Computed values

At the PBEsol level, a substitutional Re impurity at the Sr site in tetragonal CuO2Sr (1 out of 8) shows a density of states within about 0.4 eV of the Fermi level of 0.213 states/eV per atom and a spin polarisation near the Fermi level of -14.55 %.

According to vdW-DF, a neutral Pd interstitial in Ir2PdZn4 [I4/mmm] (28-atom cell) has a density of states within about 0.4 eV of the Fermi level of 0.263 states/eV per atom.

At the LDA level, a substitutional Co impurity at the Si site (site 4 of 10) in ordered Sn0.125Ge0.25Si0.625 [P3m1] (1 out of 30) shows a density of states within about 0.4 eV of the Fermi level of 0.162 states/eV per atom.

According to optPBE-vdW, Nb14RhW [Cmmm] has a density of states within about 0.4 eV of the Fermi level of 1.084 states/eV per atom.

According to r2SCAN, S3SnTeZr [P3m1] has a density of states within about 0.4 eV of the Fermi level of 0.131 states/eV per atom.

According to r2SCAN, a neutral Mo antisite on the Pd site in MoPd12 [Im-3] (periodic cell with 26 atoms) has a density of states within about 0.4 eV of the Fermi level of 0.933 states/eV per atom.

At the AM05 level, Au2CaGe2 [I4/mmm] shows a density of states within about 0.4 eV of the Fermi level of 0.319 states/eV per atom.

According to WC, Co2MoTi3 [P4/mmm] has a density of states within about 0.4 eV of the Fermi level of 0.946 states/eV per atom.

According to EV93, a neutral Ga antisite on the Hf site in Ga9Hf2Mg [P4/mmm] (periodic cell with 24 atoms) has a density of states within about 0.4 eV of the Fermi level of 0.402 states/eV per atom.

At the r2SCAN+rVV10 level, AlCu2Mn Heusler alloy shows a density of states within about 0.4 eV of the Fermi level of 0.318 states/eV per atom, a spin polarisation near the Fermi level of -12.02 % and a largest spin moment on one atom of 3.807 μB. In experiments on it, the ordered moment is 3.7 μB (for Mn, 77 K, neutron diffraction).

At the LDA level, a substitutional Au impurity at the Pt site in Ge2Hf6Pt [P31m] (1 out of 6) shows a density of states within about 0.4 eV of the Fermi level of 0.880 states/eV per atom.

According to AM05, Au substituting for Nb (site 2 of 2) in NbIr [Pmma] (1 in 12) has a density of states within about 0.4 eV of the Fermi level of 0.774 states/eV per atom.

At the WC level, Ga2V [Fddd] shows a density of states within about 0.4 eV of the Fermi level of 0.756 states/eV per atom.

According to r2SCAN, a substitutional Hf impurity at the Zr site in C4Ta3Zr [Pmmm] (1 out of 4) has a density of states within about 0.4 eV of the Fermi level of 0.305 states/eV per atom.

At the r2SCAN level, a neutral Ga-site vacancy (next to 3 N) in Ga3N2P [P3m1] (periodic cell with 24 atoms) shows a density of states within about 0.4 eV of the Fermi level of 0.291 states/eV per atom.

At the rev-vdW-DF2 level, a substitutional Se impurity at the C site (site 2 of 2) in C3Hf8N2 [C2/m] (1 out of 6) shows a density of states within about 0.4 eV of the Fermi level of 0.457 states/eV per atom.

At the rVV10 level, NbS5SeSn2 [P1] shows a density of states within about 0.4 eV of the Fermi level of 0.274 states/eV per atom.

At the OFR2 level, AgMg2Sc3 [P4/mmm] shows a density of states within about 0.4 eV of the Fermi level of 0.984 states/eV per atom.

At the r2SCAN level, a neutral Si interstitial in SnSi15 [P3m1] (64-atom cell) (remark: doubtful: a label or description may not fit the structure that was computed) shows a density of states within about 0.4 eV of the Fermi level of 0.084 states/eV per atom.

According to HSE06, a substitutional Si impurity at the Al site (site 1 of 4) in Ag5Al7Cu2 [P-6m2] (with 3.57% silicon) (remark: doubtful: differences from other cells or methods may come from unequal k-meshes, smearings or other settings) has a density of states within about 0.4 eV of the Fermi level of 0.213 states/eV per atom.

At the HSE06 level, C6Mo3TaTi4 [P1] shows a density of states within about 0.4 eV of the Fermi level of 0.310 states/eV per atom and an energy of mixing from Ti2Ta2C3 and Ti2Mo2C3 in the C2/m structure of 0.604 meV/atom.

At the HSEsol level, Ge substituting for As in In2PAs [P4/mmm] (1 in 8) shows a density of states within about 0.4 eV of the Fermi level of 0.405 states/eV per atom.

At the r2SCAN+rVV10 level, A15 Cr3Ge shows a density of states within about 0.4 eV of the Fermi level of 0.709 states/eV per atom.

According to AM05, a neutral Pt vacancy (14-fold site) in Pt3NiAl4 [P4/mmm] (32-atom cell) has a density of states within about 0.4 eV of the Fermi level of 0.361 states/eV per atom.